First-principles data

With r2SCAN+D4, we obtain for Si_As (site 1 of 3) in Ga3AlAs3Sb (Pmm2, orthorhombic) (1/12 substitution) a calculated width of the largest electronic gap close to E_F of 0.575 eV and a calculated energy of the lowest unoccupied state relative to the highest occupied state of 0.000 eV. With r2SCAN+D3(BJ)-ATM, we obtain for a sheet of Sc4SeS5 (remark: doubtful) an electron affinity of 5.23 eV. With SevenNet-l3i5 (machine-learned potential), we obtain for TaPbPCl (P3m1, trigonal) (remark: doubtful: it includes the strain energy of another functional's geometry) a ΔH_f of -0.57 eV/atom. Calculations on a PbSnSSe(11-20) slab (R3m, rhombohedral) (thickness t = 8.5 Å) with PBEsol yield an electron affinity of 3.56 eV. With PBEsol, we obtain for CdIn13As8Sb6 (P1) a calculated energy of the lowest unoccupied state relative to the highest occupied state of 0.000 eV. Calculations on a La2Ni2In(100) slab (P4/mbm, tetragonal) (thickness t = 3.8 Å) with vdW-DF (remark: doubtful: it includes the strain energy of another functional's geometry) yield a surface energy of 1.10 J m⁻². With PET-OMAD-S (machine-learned potential), we obtain for V_Ir^{0} (site 4 of 6) in Ti5MoIr6 (Pm, monoclinic) (24-site supercell, all Δμ = 0 relative to the elemental phases) an energy of formation of 2.35 eV. In the lab, HgTe (F-43m) shows a volume of 33.50 Å³/atom (diffraction). Calculations on cubic mercury telluride (F-43m, cubic) with PET-OMat-S+D3(BJ) (machine-learned potential) yield a V/N of 35.2 Å3/atom.